According to r2SCAN, Ni5Ge (Cmme, #67) has a V/N of 10.9 Å^3/atom.
At the r2SCAN+rVV10 level, ZrNb2H6 (Immm, #71) shows a net transport spin polarization along the majority-spin direction of 0.00 %, a root-mean-square band velocity at EF of 4.56 10⁵ m/s, an ωp,min over all directions of 3.83 eV, a resistivity scaling figure of merit ρ0 × λ of 13.8 10⁻¹⁶ Ω m², a resistivity × electron MFP, best axis of 12.8 10⁻¹⁶ Ω m² and a ρλ along the worst axis of 16.0 10⁻¹⁶ Ω m².
At the r2SCAN level, Sc2Cd3In3 (Pmmm) (elements: Cd and In) shows a lowest Cd–In antisite pair formation energy of -0.03 eV.
At the HSE06 level, Mg2InPN4 (Pmn2_1, #31) shows a calculated minimum vertical gap between the valence and conduction bands of 3.29 eV, a calculated electronic band gap Eg with SOC included of 3.28 eV, a calculated density of 4.39 g/cm^3 and an energy above the convex hull of competing phases of 26 meV atom⁻¹.
According to r2SCAN+U with the gap of HSE06, with independent particles, AgFeV2O7 (P-1, #2) has an Im(ñ) of the film at 193 nm of 1.24 and a real part of the film's complex refractive index at 193 nm of 2.08.
According to r2SCAN+U, NaGaW2O8 (P2/c, #13) has a calculated density of 7.04 g/cm^3 and an energy above the convex hull of competing phases of -11 meV atom⁻¹.
At the r2SCAN level, orthorhombic copper(II) sulphide (Cmcm, #63) shows a calculated density of 4.74 g/cm^3, an energy above the convex hull of competing phases of 8 meV atom⁻¹, a cohesive energy Ec of 3.70 eV atom⁻¹ and a density of states at the Fermi energy of 0.28 per eV per atom. As measured, CuS (P63/mmc) has a density of 4.671 g/cm³ and a cohesive energy of 670.2 kJ/mol (298 K).
At the r2SCAN level, β-divanadium nitride (P-31m, #162) shows a calculated density of 6.21 g/cm^3, an energy above the convex hull of competing phases of -119 meV atom⁻¹, a cohesive energy Ec of 5.80 eV atom⁻¹ and a density of states at the Fermi energy of 0.51 per eV per atom. In the lab, it shows a density of 5.99 g/cm³ (hexagonal, theoretical density).
At the HSE06 level, hafnium germanate (I4_1/amd, #141) shows a magnetic moment of 0.00 μB per atom.
According to r2SCAN, SrY2Se4 (Pnma, #62) has a magnetic moment of 0.00 μB per atom.
According to r2SCAN, the CeV2O5 (111) surface (Pbam, #55) has a specific surface energy of 1.15 J/m².
According to r2SCAN, CaIrIn4 (Pmma, #51) has a ΔEf of -0.47 eV atom⁻¹.
According to HSE06, In3AsP2 (Imm2, #44) (temperature: 300) has a lattice thermal conductivity along the most conductive direction at 300 K from the Boltzmann transport equation with HSE06 of 47.62 W m-1 K-1, a directionally averaged lattice thermal conductivity κL of the isotopically pure crystal at 300 K from the HSE06 phonon BTE of 46.72 W m-1 K-1, a proportion of heat-carrying phonon scattering due to 4-phonon interactions at 300 K (Peierls-Boltzmann equation, HSE06 hybrid functional) of 22.8 %, a phonon mean free path at 50% cumulative lattice thermal conductivity at 300 K (BTE, HSE06) of 1179.6 nm, a κL along a at 300 K (HSE06, BTE) of 47.62 W m-1 K-1 and a BTE-calculated LTC along the b axis at 300 K using HSE06 of 46.18 W m-1 K-1.
At the r2SCAN+rVV10 level, the (110) surface of CaTe (F-43m) shows an ionization energy of 5.43 eV.
According to r2SCAN, InNbS2 (P-6m2, #187) has a calculated density of 5.60 g/cm^3, an energy above the convex hull of competing phases of 38 meV atom⁻¹, a cohesive energy Ec of 4.69 eV atom⁻¹ and a density of states at the Fermi energy of 0.40 per eV per atom.
According to r2SCAN, the kesterite Ag2ZnSnTe4 (213) surface (remark: may be polar) has a specific surface energy of 0.36 J/m².
At the HSE06, on the structure from r2SCAN+U, of the electrons alone, at long wavelengths level, β-oxovanadium(IV) sulfate shows a refractive index anisotropy (Δn) of 0.177 and a refraction index of 1.801. Measurements on VO(SO4) (phase not stated) find a refractive index of 1.845 (at 589 nm, greatest principal value).
According to r2SCAN, ScRh6P4 (P-6, #174) has an Ep,mid/Ep,max of the three principal plasma energies of 0.50, a flat-surface solar absorptance of 49 %, a visible light transmittance of a film 10 nm thick of 21 %, a quasi-static Q_LSPR (−ε1/ε2) at 633 nm of 0.00, a reflectance at 633 nm of 48 % and a reflectance difference between polarizations at 633 nm of 4 points.
At the r2SCAN, from the Fermi surface level, NiAuSb4 (P2_1/c, #14) shows a mean plasma energy ħω_p of 4.13 eV.
According to AMSET without the carriers' screening of phonons (r2SCAN's bands fitted to HSE06's, with spin-orbit coupling), ZrSnSe4 (Imm2, #44) (temperature: 600, bands: hse06, carriers: holes, doping: 19) has an AMSET hole drift mobility at T = 600 K of 12 cm²/Vs, a μh (AMSET, 600 K, second-best axis) of 15 cm²/Vs, a relative contribution of polar optical phonons to hole scattering in the pure crystal at 600 K of 92 %, a 1/τ_POP (holes, pure crystal, 600 K) of 206.2 per ps, a μh (p = 10¹⁹ cm⁻³, 600 K, AMSET) of 11 cm²/Vs and an AMSET electrical conductivity at 600 K for a hole concentration of 10¹⁹ cm⁻³ of 17 S/cm.
At the r2SCANh level, BaAuO2 (C2/m, #12) shows a magnetic moment of 0.00 μB per atom.
According to HSE06, AgCdGaTe3 (Cm) has a κL along a at 300 K (HSE06, BTE) of 2.27 W m-1 K-1, a BTE-calculated LTC along the b axis at 300 K using HSE06 of 2.45 W m-1 K-1, a lattice thermal cond. κ_latt ∥ c (T = 300 K, HSE06, Boltzmann eq.) of 2.20 W m-1 K-1, a phonon mean free path at 50% cumulative lattice thermal conductivity at 300 K (BTE, HSE06) of 97.2 nm, a directionally averaged lattice thermal conductivity κL of the isotopically pure crystal at 300 K from the HSE06 phonon BTE of 2.30 W m-1 K-1 and a proportion of heat-carrying phonon scattering due to 4-phonon interactions at 300 K (Peierls-Boltzmann equation, HSE06 hybrid functional) of 21.0 %.
At the r2SCAN, from the optical spectrum level, Hf3AlC2 MAX phase (P63/mmc) (wavelength: 580, thickness: 10) shows a plasma frequency ωp of the free electrons of 3.71 eV.
According to r2SCAN+rVV10, SrZnSb2 (Pnma, #62) has a V/N of 27.6 Å^3/atom. Measurements on it find a volume of 28.08 Å³/atom (diffraction).